{"formula": "KSrAs", "sg": "P63/mmc, #194", "case": "element: Sr", "xc": "r2SCAN", "r2SCAN ω_min over optical modes at Γ and cell-doubling modes [1/cm]": 20}
{"formula": "barium tetraborate", "sg": "R-3, #148", "xc": "r²SCAN+rVV10", "crystallographic density D_x [g cm⁻³]": 3.51, "energy above the convex hull of competing phases [meV per atom]": 142, "E_coh [eV atom⁻¹]": 6.67, "measured": "BaB4O7 (monoclinic, P21/c): density 3.57 g/cm³ (single crystal)"}
{"formula": "W3Se2S4", "sg": "P-62m", "xc": "r²SCAN+rVV10", "total magnetic moment per atom [μB/atom]": 0.00}
{"formula": "PaPtP", "sg": "P63/mmc, #194", "xc": "r²SCAN, from the Fermi surface", "direction-averaged plasma frequency [eV]": 1.72}
{"formula": "ordered TiNI0.5Br0.5", "sg": "Pmmn, #59", "xc": "r²SCAN+D4", "total magnetic moment per atom [μB/atom]": 0.00}
{"formula": "LuNiGe3", "sg": "Cmmm", "xc": "r2SCAN", "current spin polarization P (majority minus minority) [%]": 0.0, "ħω_p (minimum over directions) [eV]": 2.60, "largest principal plasma frequency [eV]": 5.02, "ρλ product [10⁻¹⁶ Ω m²]": 20.7, "resistivity–mean free path product along the most favorable axis [10⁻¹⁶ Ω m²]": 15.3, "resistivity–mean free path product along the least favorable axis [10⁻¹⁶ Ω m²]": 52.4}
{"formula": "Li2CuP", "sg": "F-43m", "xc": "r2SCAN", "V/N [Å^3/atom]": 11.8, "measured": "Li2CuP (P-3m1): volume 13.68 Å³/atom (diffraction)"}
{"formula": "RbScOF2", "sg": "P4/mmm, #123", "xc": "HSE06", "computed VBM–CBM gap [eV]": 5.44}
{"formula": "rubidium trifluorocadmate", "sg": "Pm-3m, #221", "xc": "r²SCAN+rVV10", "total magnetic moment per atom [μB/atom]": 0.00}
{"formula": "Zn3Se2Br2", "sg": "Pmc21, #26", "xc": "r2SCAN", "average electron effective mass [m_e]": 0.22}
{"formula": "2H-molybdenum(IV) telluride", "xc": "r2SCAN", "formation energy from the elements [eV atom⁻¹]": -0.30, "measured": "MoTe2 (P21/m): formation enthalpy -84 kJ/mol (powder, 298.15 K, quoted from O'Hare and Hope)"}
{"formula": "CsCrF6", "sg": "R-3, #148", "xc": "r²SCAN+rVV10", "crystallographic density D_x [g cm⁻³]": 3.91, "energy above the convex hull of competing phases [meV per atom]": -67, "E_coh [eV atom⁻¹]": 3.98}